DFT results

compound, symmetry, case, method, remark, result, measured
orthorhombic ordered Hf0.25Zr0.5Ti0.25N, No. 69, -, HSE06, doubtful: it includes the strain energy of another functional's geometry, energy relative to the Pmmm ordering -8.011 meV per atom, -
C8H12N4, P-1, -, HSE06+D3, -, V/N 9 A^3/atom, "volume = 9.86 Å³/atom (183 K, diffraction)"
YZrTiNi9, R3m, +1% biaxial strain in the (0001) plane, r2SCAN, -, D(E) averaged from about 0.4 eV below to about 0.4 eV above EF 1.037 states/eV per atom; E(ε) − E(0) 2.740 meV per atom; ⟨σ∥⟩ (tension positive) 3.209 GPa, -
PtAu4Ag4, I4/mmm, -, PET-MAD-S 1.6 (machine-learned potential), without LO-TO splitting, top zone-centre optical mode 148 1/cm, -
NaS, Cmce, +0.75% shear strain between [100] and [010], PBE0, -, computed electronic band gap 3.7 eV, -
rock salt BeO, -, -, PBEsol, doubtful, static εr 177, BeO (P63mc): static permittivity = 6.5 (298 K)
HgSbTe2, Amm2, -, r²SCAN+rVV10, doubtful: it includes the strain energy of another functional's geometry, E_form 0.0 eV atom⁻¹, -
rhombohedral Ta3WB3, No. 160, -, r2SCAN, -, D(E) averaged from about 0.2 eV below to about 0.2 eV above EF 0.392 states/eV per atom, -
triclinic ordered Ag2Si0.5Ge0.5S3, No. 1, uniaxial strain ∥ [100]: +2%, PBEsol, -, harmonic average of the effective mass of holes over crystal directions 0.404 m₀; E(ε) − E(0) 1.325 meV per atom; uniaxial stress (tension positive) 1.058 GPa, -
monoclinic BiS2, No. 12, -, PET-MAD-S 1.6+D3(BJ) (machine-learned potential), -, E_form -0.5 eV atom⁻¹, -
MgSc2Zr, P4/mmm, -, HSE06, doubtful: it includes the strain energy of another functional's geometry, E_form -0.1 eV atom⁻¹, -
rhombohedral ordered In0.5Ga2.5BP4, No. 160, uniaxial strain ∥ [0001]: -1.6%, r2SCAN, -, V/N 19 A^3/atom, -